According to PBE, zinc tin trioxide (ZnSnO₃) in P2/c (-3% biaxial strain in the (001) plane, other dimensions held) (remark: without LO-TO splitting) has a highest-frequency Γ mode without LO–TO splitting of 682 1/cm.
At the LDA level, wurtzite CdS in P63mc (-2.4% biaxial strain in the (0001) plane) (remark: without LO-TO splitting) shows a highest-frequency Γ mode without LO–TO splitting of 313 1/cm. When CdS (F-43m) is measured, the highest zone-centre phonon is 246 cm⁻¹ (film, 4.1 nm, 100 K, in situ resonant Raman).
According to PBE, Co₂RuTa in P4/mmm (remark: without LO-TO splitting) has a highest-frequency Γ mode without LO–TO splitting of 228 1/cm.
According to PET-OMAD-S (machine-learned potential), Ge₁₁Si in Cm (remark: without LO-TO splitting) has a highest-frequency Γ mode without LO–TO splitting of 375 1/cm.
At the MACE-MPA-0 (machine-learned potential) level, CCrNNb in P4/mmm (remark: not the ground state; without LO-TO splitting) shows a highest-frequency Γ mode without LO–TO splitting of 420 1/cm.
At the PBE+D3(BJ) level, Al₄SSe₃ in P3m1 (+1.5% biaxial strain in the (0001) plane) (remark: without LO-TO splitting) shows a highest-frequency Γ mode without LO–TO splitting of 463 1/cm.
According to PBE, H-lanthanum orthoborate (+2% uniaxial strain along [001]) (remark: without LO-TO splitting) has a highest-frequency Γ mode without LO–TO splitting of 1235 1/cm.
At the revPBE+D3 level, MgZn2SeTe2 in P3m1 (remark: without LO-TO splitting) shows a highest-frequency Γ mode without LO–TO splitting of 325 1/cm.
According to PBEsol, Cu₂GaInO₄ in P2/m (on the lattice of Cu2InAlO4) (remark: without LO-TO splitting) has a highest-frequency Γ mode without LO–TO splitting of 721 1/cm.
According to MEAM (force field), titanium(III) nitride (TiN) (+1% biaxial strain in the (110) plane) (remark: without LO-TO splitting) has a highest-frequency Γ mode without LO–TO splitting of 544 1/cm.
According to PET-OMAD-S (machine-learned potential), C₄Ge₂Si₃Sn₃ in Cm (remark: without LO-TO splitting) has a highest-frequency Γ mode without LO–TO splitting of 758 1/cm.
According to MEAM (force field), titanium monoaluminide (TiAl) in P6̄m2 (+3% biaxial strain in the (0001) plane, other dimensions held) (remark: without LO-TO splitting) has a highest-frequency Γ mode without LO–TO splitting of 414 1/cm.
According to PET-MAD-S 1.6 (machine-learned potential), C₂HfNb in P4/mmm (remark: without LO-TO splitting) has a highest-frequency Γ mode without LO–TO splitting of 614 1/cm.
At the PET-OMAD-S (machine-learned potential) level, Se₅TaV in Pm (remark: without LO-TO splitting) shows a highest-frequency Γ mode without LO–TO splitting of 395 1/cm.
According to LDA, Al₂CuNi in P4/mmm (-4.5% biaxial strain in the (110) plane) (remark: without LO-TO splitting) has a highest-frequency Γ mode without LO–TO splitting of 423 1/cm.
At the MACE-MPA-0 (machine-learned potential) level, YAl3N4 in Cmmm (remark: without LO-TO splitting) shows a highest-frequency Γ mode without LO–TO splitting of 753 1/cm.
At the SevenNet-l3i5 (machine-learned potential) level, Ag₂NiSn in Pmm2 (remark: without LO-TO splitting) shows a highest-frequency Γ mode without LO–TO splitting of 177 1/cm.
According to PET-OMat-S (machine-learned potential), Ge₅N₈Si in I4̄ (remark: without LO-TO splitting) has a highest-frequency Γ mode without LO–TO splitting of 841 1/cm.
According to PET-OMat-S (machine-learned potential), PdFe in P-6m2 (remark: without LO-TO splitting) has a highest-frequency Γ mode without LO–TO splitting of 238 1/cm.
At the PBE+D3(BJ) level, GeF4 in I4/mmm (remark: without LO-TO splitting) shows a highest-frequency Γ mode without LO–TO splitting of 761 1/cm.
According to PBEsol, zinc germanium dinitride (ZnGeN₂) in P3m1 (remark: without LO-TO splitting) has a highest-frequency Γ mode without LO–TO splitting of 766 1/cm. In experiments on ZnGeN2 (Pna21), the highest zone-centre phonon is 785.9 cm⁻¹ (single crystal, polarized micro-Raman).
According to r2SCAN, GeSi5N8 in I-4 (remark: without LO-TO splitting) has a highest-frequency Γ mode without LO–TO splitting of 956 1/cm.
At the EAM (force field) level, FeNi₂Pt in Cmmm (remark: without LO-TO splitting) shows a highest-frequency Γ mode without LO–TO splitting of 292 1/cm.
According to LDA, GeSe₆Sn₂ in P3̄1m (+1.2% biaxial strain in the (0001) plane) (remark: without LO-TO splitting) has a highest-frequency Γ mode without LO–TO splitting of 252 1/cm.